Ba2IrInO6 (C2/m) / DFT (PBEsol) / formation energy from the elements: -1.9 eV atom⁻¹
Ba2InO3Br (P4/nmm, no. 129) / DFT-LDA (remark: doubtful: it includes the strain energy of another functional's geometry) / formation energy from the elements: -2.5 eV atom⁻¹
BeHg3Te4 (I-42m, no. 121) / r2SCAN meta-GGA / formation energy from the elements: -0.2 eV atom⁻¹
Cs2MgGeS4 (I-42m) / PBEsol+D3 / formation energy from the elements: -1.2 eV atom⁻¹
MnCo3Al2 (P4/mmm, no. 123) / OFR2 (remark: doubtful: it includes the strain energy of another functional's geometry) / formation energy from the elements: -0.4 eV atom⁻¹
Fr2TeCl6 (Fm-3m, no. 225) / r2SCAN meta-GGA / formation energy from the elements: -1.5 eV atom⁻¹
K2CaBr4 (I4/mmm, no. 139) / r2SCAN meta-GGA / formation energy from the elements: -2.2 eV atom⁻¹
Zr2TiTe6 (C2/m) / rev-vdW-DF2 / formation energy from the elements: -0.8 eV atom⁻¹
platinum dialuminide (PtAl2) (I4/mmm, no. 139) / SCAN / formation energy from the elements: -0.9 eV atom⁻¹; vs lab value: PtAl2 (Fm-3m): formation enthalpy = -252 kJ/mol (quoted from the de Boer and Pretorius compilations)
HoNi3B2 (P6/mmm) / r2SCAN meta-GGA (remark: not the ground state) / formation energy from the elements: -0.4 eV atom⁻¹
ScCr2Si2 (I4/mmm) / DFT (PBEsol) (remark: not the ground state) / formation energy from the elements: -0.4 eV atom⁻¹
Rh3ReAs4 (Pm) / DFT (PBEsol) / formation energy from the elements: -0.4 eV atom⁻¹
Pb2SnZr3O9 (P4/mmm, no. 123) / DFT (PBEsol) / formation energy from the elements: -2.5 eV atom⁻¹
Sr2Pd4As3Bi (P-4m2, no. 115) / SOGGA / formation energy from the elements: -0.7 eV atom⁻¹
LaGe4C4 (P-6m2, no. 187) / DFT (PBEsol) / formation energy from the elements: 0.7 eV atom⁻¹
Nb2V2C3 (C2/m, no. 12) / DFT (PBEsol) / formation energy from the elements: -0.7 eV atom⁻¹
Ta4Mo2C3 (P3m1, no. 156) / r²SCAN+rVV10 / formation energy from the elements: -0.5 eV atom⁻¹
TiSn2PtSe8 (P2/m, no. 10) / r²SCAN+D3(BJ) / formation energy from the elements: -0.6 eV atom⁻¹
Sr2BiTaO6 (Fm-3m) / MACE-MPA-0 (machine-learned potential) / formation energy from the elements: -2.6 eV atom⁻¹
Hg2CrAl3O8 (R-3m) / r2SCAN meta-GGA / formation energy from the elements: -2.3 eV atom⁻¹
Ga2In3N5 (C2/m) / DFT-LDA (remark: doubtful: it includes the strain energy of another functional's geometry) / formation energy from the elements: -0.3 eV atom⁻¹
TiIr2 (Pnma, no. 62) / OFR2 / formation energy from the elements: -0.8 eV atom⁻¹
Li2CdSnS4 (I-42m, no. 121) / SevenNet-0 (machine-learned potential) / formation energy from the elements: -0.9 eV atom⁻¹
PuGe3 (Pm-3m, no. 221) / OFR2 (remark: not the ground state) / formation energy from the elements: -0.4 eV atom⁻¹